First-principles data

| crystal | space group | case | theory | remark | electron effective mass m* [mₑ] | experiment |
|---|---|---|---|---|---|---|
| Mg2GeO4 | Fd-3m | at 7.5 GPa | DFT-PBEsol | - | 0.34 | - |
| Sr2Te3 | P-1 | - | optB88-vdW | - | 0.18 | - |
| C15H26O3S | P1 | at 1.5 GPa | r2SCAN+D3(BJ) | doubtful | 3.37 | - |
| Mg3TeSe2 | No. 71 | - | OFR2 | doubtful | 0.28 | - |
| Ba2Lu2O5 | No. 12 | - | vdW-DF2 | - | 0.42 | - |
| Cu3AuS2 | No. 155 | uniaxial strain ∥ [0001]: +4.5%, transverse dimensions constant | DFT-PBEsol | - | 0.56 | - |
| WZ InP | - | shear strain of +2.25% between the [0001] and [1-100] directions | optB86b-vdW | - | 0.05 | InP (P63mc): electron mass 0.078 m_e (nanostructure, along c, magneto-photoluminescence up to 29 T) |
| MgCdCl2 | No. 12 | - | TASK | doubtful | 0.18 | - |
| Cs2AlGaC4O12 | No. 2 | - | DFT-HSE06 | - | 1.23 | - |
| Sb2SnTeSe4 | P1 | - | DFT-r2SCAN | doubtful | 0.87 | - |
| KTlO | No. 12 | uniaxial strain ∥ [100]: +0.8% | N12 | - | 0.41 | - |
| B3P2As | No. 156 | - | DFT-HSE06 | - | 0.30 | - |